## tetragonal Co2NiFeZr8 [P422]
r2SCAN meta-GGA results
volume per atom: 18.5 Å^3/atom

## tetragonal Ag3LiPd2Y6 [I4mm]
DFT (PBEsol) results
volume per atom: 22.3 Å^3/atom

## La3AuIn2 [P4/mmm]
DFT-LDA results
volume per atom: 27.3 Å^3/atom

## tetragonal GaAg3Ba [I4mm]
r2SCAN+SOC results
volume per atom: 24.1 Å^3/atom

## monoclinic Sc2Si2Se7 [C2/m]
r2SCAN meta-GGA results
volume per atom: 26.1 Å^3/atom

## A15 V3Sn [Pm-3n], -1.5% uniaxial strain along [110]
PET-MAD-S 1.6 (machine-learned potential) results
volume per atom: 14.9 Å^3/atom
expt.: unstrained V3Sn (Pm-3n): volume 15.23 Å³/atom (diffraction)

## trigonal AlAgS2 [P3m1]
WC results
volume per atom: 18.1 Å^3/atom
expt.: volume 18.14 Å³/atom (diffraction)

## antifluorite K2Te, +3% uniaxial strain parallel to [001]
r2SCAN-L results
volume per atom: 45.4 Å^3/atom
expt.: unstrained K2Te (Fm-3m): volume 45.15 Å³/atom (diffraction)

## monoclinic Cu4Na2K2TeSe3 [Cm]
r2SCAN+D3(BJ) results
volume per atom: 22.2 Å^3/atom

## Cu2CdVS2Se2 [Fmm2]
SevenNet-0 (machine-learned potential) results
volume per atom: 21.6 Å^3/atom

## tetragonal InLuP2O8 [I-4m2]
vdW-DF results
volume per atom: 12.0 Å^3/atom

## Ca2SrO3 [P-3m1]
DFT (PBEsol) results
volume per atom: 14.7 Å^3/atom

## SrZnInCdGa [C2]
OFR2 results
volume per atom: 23.0 Å^3/atom

## rhombohedral SnScSbTe4 [R3m]
optPBE-vdW results
volume per atom: 32.8 Å^3/atom

## rhombohedral Hg3MgS2Te2 [R3m], (0001) biaxial strain, ε = -2%
r2SCAN meta-GGA results
volume per atom: 29.5 Å^3/atom

## cubic Mg4Te3O [P-43m]
rVV10 results
volume per atom: 26.9 Å^3/atom

## marcasite FeTe2 [Pnnm], at 4.5 GPa
mBEEF results
volume per atom: 19.7 Å^3/atom
expt.: FeTe2 (Pnnm) at ambient pressure: volume 21.44 Å³/atom (diffraction)

## rhombohedral ScAsO3 [R3m]
HSE06 hybrid DFT results
volume per atom: 14.6 Å^3/atom

## rhombohedral PdCu3 [R-3m]
PET-OMat-S (machine-learned potential) results
volume per atom: 12.9 Å^3/atom
expt.: PdCu3 (P4/mmm): volume 12.50 Å³/atom (diffraction)

## rutile WO2 [P42/mnm], (100) biaxial strain, ε = -0.5%
WC results
volume per atom: 11.0 Å^3/atom
expt.: unstrained WO2 (P21/c): volume 11.09 Å³/atom (diffraction)

## Ti2Pt2Ag2InAl [P-4m2]
MACE-MPA-0 (machine-learned potential) results
volume per atom: 16.7 Å^3/atom

## orthorhombic VClBr3 [Pmn21], at 4 gigapascals
r2SCAN+rVV10 results
volume per atom: 25.7 Å^3/atom

## tetragonal NiInLa2B2N2 [P-4m2]
MS0 results
volume per atom: 14.4 Å^3/atom

## tetragonal SnIn2MgAs4 [I-42m], at 1 gigapascals
MACE-MPA-0+D3(BJ) (machine-learned potential) results
volume per atom: 27.6 Å^3/atom